| Formula | Symmetry | System | lab value | Functional | Remark | Result |
|---|---|---|---|---|---|---|
| BiV2SbO8 | No. 5 | carriers: holes | - | HSE06 with spin-orbit coupling where it matters, at 300 K | - | density of states effective mass of holes calculated with the HSE06 hybrid functional 5.06 m₀ |
| V2FeB2 | P4/mbm | (201) surface | - | r2SCAN | - | WF 4.7 eV |
| Cd2ZnSe2S | Cmc21 | - | - | r2SCAN+rVV10 | - | crystallographic density Dx 5.31 g/cm^3; E_hull (compound itself excluded from the hull) 22 meV atom⁻¹; energy of cohesion 2.92 eV/atom |
| ZnGeF6 (zinc hexafluorogermanate) | No. 225 | - | - | r2SCAN | - | magnetic moment per atom 0.0 Bohr magnetons per atom |
| Li4Ta2O7 | No. 2 | - | - | r2SCAN | - | bulk modulus K 95 GPa |
| KAl2SnBi3 | No. 160 | - | - | r2SCAN | - | crystallographic density Dx 5.64 g/cm^3; E_hull (compound itself excluded from the hull) 43 meV atom⁻¹; energy of cohesion 2.72 eV/atom |
| Ru2Be3Ge | No. 123 | - | - | PBEsol | - | bulk modulus K 187 GPa |
| Sn2GeO6 | P42/mnm | (110) surface | - | r2SCAN | - | VBM depth below vacuum 7.8 eV |
| CsIO3 (cesium iodate) | No. 160 | - | band gap 4.2 eV (powder) | G0W0 with spin-orbit coupling | - | computed energy band gap 5.3 eV |
| GeSiAs | No. 166 | - | - | r2SCAN+D4 | - | computed energy band gap 0.1 eV |
| PdAs2Se2 | R-3m | spin-orbit: if heavy | - | isotropic Eliashberg theory in r2SCAN | - | Tc (iso. Eliashberg, r2SCAN, incl. any SOC correction) 1.1 K |
| MgB4 | Pnma | temperature: 300, bands: hse06, carriers: electrons, doping: 19 | - | r2SCAN's bands fitted to HSE06's (without spin-orbit coupling) | - | electronic gap of the bands employed (HSE06 hybrid functional) 0.66 eV |
| PtS (platinum(II) sulfide) | No. 84 | - | PtS (P42/mmc): density 10.04 g/cm³ (300 K), cohesive energy 4.83 eV per atom | r2SCAN | - | crystallographic density Dx 10.96 g/cm^3; E_hull (compound itself excluded from the hull) 36 meV atom⁻¹; energy of cohesion 4.83 eV/atom |
| Ga4BiSb3 | No. 31 | - | - | r2SCAN | - | computed energy band gap 0.0 eV |
| NaLu3Si2O9 | P21/c | - | - | r2SCAN | - | formation energy per atom -3.4 eV/atom |
| Sc2TcCu | Pmma | - | - | r2SCAN | - | shear elastic modulus 28 GPa; elastic modulus 77 GPa |
| Co3PtBe4 | P4/mmm | - | - | r2SCAN, with independent particles | - | 193 nm k value of the film 1.64; real part of the film's complex refractive index at 193 nm 1.71; thickness for OD 3 at 193 nm 66 nm |
| ScPtBe | No. 63 | (0 0 1) slab | - | r2SCAN | - | surface energy per unit area 1.7 J m-2 |
| GaGeTe | R-3m | - | - | HSE06 | - | computed min. direct gap 0.90 eV; bandgap calculated with spin–orbit coupling (SOC) 0.81 eV |
| Li2W4O8I3Br7 | P-1 | - | - | r2SCAN+rVV10 | - | shear elastic modulus 11 GPa; elastic modulus 28 GPa |
| InNbO2F | No. 123 | - | - | G₀W₀@r2SCAN | - | G0W0/r2SCAN relative band narrowing at EF 2 %; G0W0 occupied bandwidth (r2SCAN starting point) 1.11 eV; Fermi-level renormalisation factor Z from single-shot GW on r²SCAN 0.58 |
| Sr2RhCd | No. 225 | - | - | r2SCAN | - | magnetic moment per atom 0.0 Bohr magnetons per atom |
| NaCuMgSiS4 | No. 7 | (1 1 0) slab | - | r2SCAN | perhaps lowered by a distortion | surface energy per unit area 0.4 J m-2 |
| Tl2Ni2O7 | No. 227 | temperature: 300 | - | derived from AMSET without the carriers' screening of phonons (r2SCAN's bands fitted to HSE06's, with spin-orbit coupling), and from the phonons' Boltzmann equation (r2SCAN+U) | - | n-type zT_max at 900 K with κ_lat extrapolated from 300 K 0.71 |
| Y2TiNb3N8 | No. 8 | (2 0 3) slab | - | r2SCAN | - | surface energy per unit area 1.6 J m-2 |
| CuAlS2 (copper aluminum disulfide) | No. 112 | - | - | r2SCAN | - | magnetic moment per atom 0.0 Bohr magnetons per atom |
| Ge5As4P25 | No. 2 | - | - | r2SCAN+rVV10 | - | magnetic moment per atom 0.0 Bohr magnetons per atom |
| Zn4Si | No. 87 | - | - | G₀W₀@r2SCAN | - | τe at 2 eV (G₀W₀) 19.0 fs; G0W0 electron inelastic mean free path at 2 eV 24.5 nm; G0W0 electron inelastic mean free path at 5 eV 4.6 nm; G0W0 quasiparticle lifetime of holes 2 eV below the Fermi level 13.9 fs; G0W0 hole inelastic mean free path at 2 eV 15.4 nm |
| PdP2 (palladium diphosphide) | No. 205 | - | - | r2SCAN | - | bulk modulus K 152 GPa |
| U8TiMo2Ru | No. 47 | - | - | LDA | - | computed energy band gap 0.0 eV |
| ScZr2N3 | Pnnm | - | - | r2SCAN | - | resistivity ρ at 300 K 35 uOhm cm |
| Ba6PtGeP | No. 5 | (0 0 1) slab | - | r2SCAN | - | surface energy per unit area 0.2 J m-2 |